Simulation summary

- tetragonal lead tungstate: SevenNet-0 (machine-learned potential) atomic volume 15.8 Å3/atom; vs experiment: volume = 14.81 Å³/atom (290 K, diffraction)
- In2AlGaP2As2 [Fmm2]: LDA atomic volume 23.4 Å3/atom